Calculated properties

Calculations on the (100) surface plane of Cd$_5$Se$_4$Te (No. 119) (6.7 Å thick film) with TPSS yield a theoretical E$_{gap}$ of 1.40 eV. Experimentally, CdSe0.8Te0.2 (alloy, P63mc) has a band gap of 1.56 eV (film, optical absorption).
With GGA-PBE, we obtain for the (101) surface plane of copper monoxide (CuO) (No. 131) (7.6 Å thick film) a N(E) within ~0.2 eV of E$_F$ of 0.693 states/eV per atom.
With GGA-PBEsol, we obtain for the (11-20) surface plane of InGaAsBi (No. 160) (6.6 Å thick film) a surface energy of 0.48 J/m2.
Calculations on GeSi$_2$N$_4$ (No. 6) with SevenNet-l3i5+D3(BJ) (machine-learned potential) yield a volume per atom of 11.1 A^3/atom.
Calculations on In$_4$Al$_2$P$_3$Sb$_3$ (No. 8) with GGA-PBE yield a heat of formation of -0.16 eV atom⁻¹.
Calculations on the (100) surface of HfSnO4 (Cmmm) (10.1 Å film) with r²SCAN yield a CBM depth below vacuum of 5.87 eV.
Calculations on PtSeS (No. 14) with GGA-PBEsol yield a volume per atom of 21.3 A^3/atom.
With GGA-PBEsol, we obtain for the (001) surface of HfTiO4 (P-421m) (6.2 Å film) an ionization energy of 7.30 eV.